CaBiO(CO3)F (Pcca): calculated and measured properties

Volume. Calculations give 12.18 Å³/atom with r2SCAN meta-GGA. Experiment gives 12.21 Å³/atom (diffraction).